Calculated properties

crystal	space group	case	experimental value	functional	remark	result
monoclinic ordered Ge0.3125Si0.6875	Pm	-	-	GFN1-xTB (tight binding)	-	volume 22.7 Å³ per atom
orthorhombic Cu3CTe	Pmmm	-	-	PBE	-	lattice constant a 3.103 Å; lattice constant b 3.852 Å; lattice constant c 6.560 Å; density 6.995 g/cm³; mean distance to the nearest neighbour 2.131 Å
AlB2P3	Cmcm	at 2 GPa	-	HSE06@PBE	-	theoretical smallest direct gap 0.970 eV
Ba2TiRuO6	P4/mmm	-1.5% biaxial strain in the (001) plane	-	HSE06	-	theoretical band gap 0.00 eV
rhombohedral ScInGaAlO6	R3	under biaxial strain of -1.5% in the (0001) plane	-	PBEsol	-	lattice constant a 5.091 Å; lattice constant c 13.93 Å; density 5.616 g/cm³; mean distance to the nearest neighbour 1.952 Å; shortest distance from In to its first shell of neighbours 2.070 Å; longest distance from In to its first shell of neighbours 2.270 Å
trigonal ordered In0.5Ga0.5N	P3m1	at 6 gigapascals	-	PET-OMAD-S (machine-learned potential)	-	volume 12.9 Å³ per atom
ZrPtS2Se2	-	sheet, +0.8% biaxial strain in its plane	-	PBE	doubtful: the k-points may have missed a band edge, or a crossing of bands	electron effective mass 0.43 electron masses
cubic Ba2ZrSnO6	Fm-3m	-	-	PBEsol	-	volume 14.3 Å³ per atom
MgSiO3	C2/m	+0.75% uniaxial strain along [010]	-	rigid-ion Morse (force field)	-	lowest optical phonon at the zone centre (negative if imaginary) 152.6 cm⁻¹
trigonal ordered Mg0.5Cd0.5O	P3m1	-	-	r²SCAN	-	elastic constant C33 198.0 GPa; elastic constant C44 25.98 GPa; Poisson's ratio (Hill average) 0.374; longitudinal speed of sound in a polycrystal 5.505 km/s; transverse speed of sound in a polycrystal 2.473 km/s; elastic Debye temperature 344.6 K
orthorhombic Li2FeO3	Cmc2_1	under biaxial strain of +2% in the (100) plane	-	LDA+U	-	magnetic moment 0.00 μB per atom
orthorhombic Ta3CN2	Ima2	-	-	PBEsol	-	volume 11.5 Å³ per atom
orthorhombic Au3Ag3Sn2	Pmm2	uniaxial [010] strain of +0.8%	-	PBEsol	doubtful	density of states within about 0.2 eV of the Fermi level 0.307 states/eV per atom
trigonal ordered K0.5Na0.5Br	P-3m1	constrained to the KAgBr2 lattice	-	PBEsol	-	theoretical smallest direct gap 4.374 eV
cubic Mg4SnSiO8	F-43m	-	-	r²SCAN	-	theoretical band gap 3.95 eV
La2NiSiS6	P4/mmm	at 15 GPa	-	PET-OMat-S (machine-learned potential)	-	volume 16.9 Å³ per atom
cubic TaCo2	Fd-3m	under biaxial strain of -0.5% in the (111) plane	unstrained TaCo2 (Fd-3m): volume 12.59 Å³/atom (diffraction)	PET-OMat-S (machine-learned potential)	-	volume 12.5 Å³ per atom
tetragonal ordered Hg0.25Zn0.75S	P-4m2	under biaxial strain of -1.2% in the (001) plane	-	PBEsol	-	energy relative to the unstrained cell 1.459 meV/atom; mean in-plane stress, positive in tension -0.959 GPa
hexagonal CdGeAs4N2	P-6m2	-	-	PBEsol	-	formation energy 0.50 eV per atom
hexagonal Ba3B2V3O12	P-62m	-	-	PBE+U	-	magnetic moment 0.15 μB per atom
alpha-Pt2Si	-	uniaxial [001] strain of +1.5%	-	PBE	-	density of states within about 0.2 eV of the Fermi level 0.248 states/eV per atom; mean Fermi velocity 10.76 10⁵ m/s; energy relative to the unstrained cell 1.850 meV/atom; uniaxial stress, positive in tension 2.582 GPa
trigonal MoSn2S3Se3	P3m1	at 0.5 gigapascals	-	rev-vdW-DF2	-	volume 22.2 Å³ per atom
montroydite (HgO)	-	applied [001]–[100] shear of +2.25%	-	PBE+D3(BJ)	-	hole mass (harmonic mean over directions) 1.280 m_e; energy relative to the unstrained cell 0.214 meV/atom; shear stress 0.183 GPa
tetragonal LaScAl2O6	I-42m	at 1.5 gigapascals	-	PBE	-	volume 10.3 Å³ per atom
CoNbAl6	C2/m	-	-	PBEsol	-	density of states within about 0.2 eV of the Fermi level 0.433 states/eV per atom
Ti3MoAl8	Imm2	-1.5% biaxial strain in the (001) plane	-	PBE	-	theoretical band gap 0.00 eV
GaBN2	R3m	at 20 GPa	-	MS2	-	theoretical smallest direct gap 3.311 eV
monoclinic WPtS4	C2/m	-	-	PBE+D3(BJ)	-	formation energy -0.40 eV per atom
WMoIrPt	Pmm2	+2% uniaxial strain along [001]	-	r²SCAN	-	theoretical band gap 0.00 eV
InAl2GaSe6	-	sheet, biaxial in-plane strain ε = +3.6%	-	GLLB-SC	-	hole mass (harmonic mean over directions) 0.648 m_e
hexagonal Ba2Ag2CTe	P-6m2	-	-	PBEsol	-	volume 26.4 Å³ per atom
TiSiC2	Pmm2	-	-	rev-vdW-DF2	-	formation energy 0.26 eV per atom